Simulation summary

r²SCAN+D3(BJ) gives hexagonal InGaO₃ a mean atomic volume of 11.5 Å^3/atom. In experiments on InGaO3 (P63/mmc), the volume is 11.42 Å³/atom (diffraction).